| Compound | Symmetry | Theory | Computed E_gap [eV] | measured |
|---|---|---|---|---|
| copper mercury iodide Cu₂HgI₄ | No. 121 | HSE | 1.6 | - |
| sodium copper indium iodide NaCu₂InI₆ | No. 8 | r²SCAN | 0.0 | - |
| Tl₃BSe₃ | No. 11 | DD-RSH-CAM with spin-orbit coupling | 1.5 | - |
| Ca₂SbSeI₅ | No. 12 | r2SCAN+rVV10 | 1.7 | - |
| Al₃PS₃ | No. 31 | r2SCAN+rVV10 | 2.1 | - |
| PbGeTe₂ | No. 8 | r2SCAN+rVV10 | 0.9 | - |
| sodium calcium yttrium fluoride NaCaYF₆ | No. 143 | HSE | 9.9 | - |
| CaCdB₂O₅ | No. 7 | r2SCANh | 4.7 | - |
| Mg₂AlO₂(BO₃) | No. 10 | HSE | 5.1 | - |
| lithium lead sulfide Li₂Pb₂S₃ | No. 15 | r2SCAN+rVV10 | 1.2 | - |
| K2Pd4As2F | R-3m | r²SCAN | 0.0 | - |
| NaIn4Br5 | Immm | HSE | 1.1 | - |
| orthorhombic SrCeO₃ | - | r²SCAN | 2.6 | - |
| Cs₂OsO₄Cl₂ | No. 160 | DD-r2SCANH with spin-orbit coupling | 4.3 | - |
| ZnSiTe₃ | No. 12 | HSE | 1.2 | - |
| vacancy-ordered double perovskite Cs2TeCl6 | Fm-3m | DD-RSH-CAM with spin-orbit coupling | 4.4 | optical gap 3.15 eV (powder, 300 K, UV-vis absorption) |